Compound, Symmetry, Case, lab value, Functional, Remark, Electron affinity χ [eV]
Ga2AlAs2Sb, "Imm2, orthorhombic", "(010) facet, thickness t = 4.1 Å", -, LAK, -, 3.67
In2Ga2AlP5, "R3m, rhombohedral", "(11-20) facet, thickness t = 4.0 Å", -, PBEsol, -, 3.78
GaN, -, "(10-10) facet, thickness t = 8.4 Å", "electron affinity = 4.06 eV ((10-10) face, scanning tunnelling spectroscopy in vacuum)", optB88-vdW, -, 4.33
LaSi2NbO8, "I-4m2, tetragonal", "(100) facet, thickness t = 3.4 Å", -, PBE, -, 5.28
InAlO3, "P6_3/mmc, hexagonal", "(10-10) facet, thickness t = 5.6 Å", -, r2SCAN+rVV10, -, 4.13
In2GaSb3, Imm2, "(010) surface, 20.3 Å film", -, HSE03, -, 4.03
TlAlPAs, "Pm, monoclinic", "(010) facet, thickness t = 14.6 Å", -, LDA, -, 4.61
CdZnS2, P3m1, "(11-20) surface, 6.0 Å film", -, PBE, -, 3.89
InGaPSb, "R3m, rhombohedral", "(11-20) facet, thickness t = 6.4 Å", -, LDA, -, 4.81
Sr2AgAuBi2, "P-6m2, hexagonal", "(11-20) facet, thickness t = 9.8 Å", -, PBE+D4, -, 3.56
InGaSb2, P3m1, "(11-20) surface, 8.9 Å film", -, HSE06, -, 3.63
HfSTe, -, "sheet, at an in-plane biaxial strain of +2%", -, PBEsol+U, doubtful, 4.66
Na3PS4, -, "(001) film, ca. 14 Å thick, in the ordered crystal's own setting, outermost S sites occupied by O", -, WC, -, 2.43
HgMg4Te5, "I-4, tetragonal", "(100) facet, thickness t = 20.4 Å", -, r²SCAN, -, 3.91
BiSbI6, "R3, rhombohedral", "sheet, 1-layer-thick film", -, HSE06, -, 3.77
HfZrO4, "Pc, monoclinic", "(010) facet, thickness t = 5.0 Å", -, HSE06@PBE, -, 3.22
Si3C5, -, sheet, -, PBEsol, -, 3.55
Sb2Te3, "R-3m, rhombohedral", "sheet, 1-layer-thick film", -, r²SCAN, -, 4.10
stishovite (SiO2), -, "(100) facet, thickness t = 8.5 Å", "SiO2 (amorphous): electron affinity = 0.9 eV (300 K, approximate)", PBE0@PBE, -, 3.16
CdZnSSe, "R3m, rhombohedral", "(11-20) facet, thickness t = 8.0 Å", -, HSE06@PBE, -, 3.77
Ga2NP, "P3m1, trigonal", "(11-20) facet, thickness t = 5.3 Å", -, r2SCAN+D4, -, 4.25
Hf3S5Se, "R3, rhombohedral", "sheet, number of layers: 2", -, PBE+D3(BJ), -, 5.14
Ga2AlPAs2, P3m1, "(11-20) surface, 8.0 Å film", -, HSE06@PBE, -, 3.81
Pb3Sn2S5, "C2/m, monoclinic", "(010) facet, thickness t = 5.8 Å", -, PBEsol, -, 3.00
TiSnO4, "I-4m2, tetragonal", "(100) facet, thickness t = 5.7 Å", -, LDA, -, 4.54
CdI2-type SnSe2, -, "sheet, number of layers: 3", SnSe2 (P-3m1): electron affinity = 5.18 eV (n-type), PBE+D3(BJ), -, 5.24
MgZnTe2, R3m, "(11-20) surface, 8.8 Å film", -, PW91, -, 3.42
Al2GeSiO7, "Cm, monoclinic", "(010) facet, thickness t = 7.8 Å", -, PBEsol, -, 4.52
InBP2, "R3m, rhombohedral", "(11-20) facet, thickness t = 5.4 Å", -, optB88-vdW, -, 4.27
Mg2AsCl, R3m, "(11-20) surface, 8.7 Å film", -, HSE06, -, 4.09
MgCdSe2, "P3m1, trigonal", "(11-20) facet, thickness t = 6.5 Å", -, AM05, -, 3.61
marcasite-type FeP2, -, "(010) facet, thickness t = 16.9 Å", -, PBE, doubtful, 5.16